First-principles data

We ran r²SCAN+rVV10, against HSE06's band edges on an Al_{i} center in As2Se2S (C2/m) and found that its defect's deepest level, from the nearer band edge is 0.53 eV. When Tb5NiPb3(11-22) surface (P6_3/mcm) (spin-restricted) is calculated with r²SCAN, the work function is 3.49 eV. Experimentally, ScSb (Fm-3m) has a formation enthalpy of -1.161 eV/atom (298 K, direct synthesis calorimetry). When ScSb (Pm-3m) is calculated with r²SCAN+rVV10, the energy of formation is -0.69 eV per atom. We ran r²SCAN on CeIrSi(201) surface (P2_13) and found that its work function is 3.59 eV. We ran RPBE on the (110) surface of chalcopyrite CuGaTe2 (I-42d) and found that its adsorption energy of H by RPBE is 0.48 eV. When Ba3Fe3N5 (P-1) is calculated with r²SCAN, the volume is 16.9 Å³ per atom. When the (101) surface of Ag6SiO4(SO4) (I41/amd) is calculated with r²SCAN, the ionization potential is 5.86 eV. When NaTiBO4 (I-4) is calculated with HSE, the theoretical least direct gap is 5.98 eV. When AsTe (Fm-3m) is calculated with r²SCAN+rVV10, with faces that a learned potential relaxed and DFT didn't, the formation energy of a 5 nm particle, from slabs that a learned potential relaxed and DFT didn't is 0.194 eV per atom. When a Pd_{i} center in PdSiSe3 (C2/m) is calculated with the study of a defect (r²SCAN+rVV10, against HSE06's band edges), the defect's formation energy in mid-gap, under the growth that favours it is 1.36 eV and the interstitial's formation energy in mid-gap, from its element is 0.84 eV. When MnNbOF5·4H2O (P2_1) is calculated with r²SCAN+U+rVV10, the bulk modulus is 20 GPa. We ran GGA-PBEsol on the (10-12) facet of Nb5Si3 (pentaniobium trisilicide) (P6_3/mcm) and found that its surface energy is 2.15 J/m². When hexagonal antiperovskite Ba3SbN (P63/mmc) is calculated with r²SCANh, the net moment is 0.00 μB per atom. When a neutral Li vacancy in Li4OBr2 (I4/mmm) is calculated with r²SCAN, the change of the net moment by a vacancy is 1 μB. We ran r²SCAN on NdNi4Ga6(30-31) surface (P-6m2) (spin-restricted) and found that its surface energy is 1.39 J/m². We ran r²SCAN on CaPtCd (Pnma) and found that its volume is 22.1 Å³ per atom.